First-principles data

We ran HSE06@PBE on orthorhombic SiO2 (#74) (+1.6% (100) biaxial strain) and found that its calculated direct band gap is 7.078 eV. As measured, unstrained SiO2 (P42/mnm) has an optical gap of 8.75 eV (single crystal, 290 K, optical absorption threshold).
We ran DFT (PBEsol) on Ta2O5 (Cmmm) (+1.5% uniaxial strain along [010], other dimensions held) and found that its direction-averaged hole mass m_h (harmonic mean) is 2.222 m₀, its E_strain is 3.347 meV atom⁻¹ and its uniaxial tensile stress (negative in compression) is 5.559 GPa.
When orthorhombic BaTiO3 (#20) is calculated with DFT (PBEsol), the a-axis length is 5.709 Å, the b-axis length is 9.850 Å, the lattice parameter c is 13.90 Å, the density ρ is 5.944 g/cm3, the average nearest-neighbor distance is 2.084 Å and the d_min(Ba–first shell) is 2.769 Å. When BaTiO3 (phase not stated) is measured, the density is 6.02 g/cm³ (with 0.45 wt% Fe2O3).
When hexagonal PtAu (#187) (+0.75% (0001) biaxial strain) is calculated with DFT (PBE), the ⟨v_F⟩ is 7.036 10⁵ m/s.